Simulation summary

We ran r²SCAN on Mg2RhSb (Fm-3m, cubic) and found that its net spin moment is 0.00 μB per atom.
We ran r²SCAN+rVV10 on CaN2Si (Cc, monoclinic) and found that its theoretical band-gap energy is 4.13 eV. Experiment gives CaN2Si (Pbca) an optical gap of 4.5 eV (at an unstated temperature, by diffuse reflectance).
We ran PBEsol, fully quasi-harmonic on PrOs2Si2 (I4/mmm) and found that its mean linear thermal expansion coefficient at 300 K (full QHA, PBEsol) is 6.8 ppm/K.
When Cs3PdH3 (P4/mmm) is calculated with r²SCAN, the ΔEf is -0.25 eV per atom.
We ran r²SCAN on MnFe2P (Fm-3m) and found that its V/N is 10.7 Å³/atom.
We ran HSE on NaPZn (P6_3/mmc, hexagonal) and found that its theoretical min. direct gap is 1.86 eV and its density ρ is 3.26 g/cc.
We ran r²SCAN on TlSeH (P21/m) and found that its maximum eigenvalue of the hole effective-mass tensor is 0.71 m₀, its energy separation between the highest and second-highest valence bands at the VBM k-point is 0.83 eV, its smallest vertical gap to the next band up among states near the conduction band edge is 0.02 eV, its minimum splitting between the top two valence bands near the VBM is 0.73 eV, its energy separation between the CBM and the opposite-spin conduction band edge is 0.00 eV and its absolute VBM offset between spin channels is 0.00 eV.
When HfLi2S3 (R-3, rhombohedral) is calculated with r²SCAN+rVV10, the ΔEf is -1.73 eV per atom.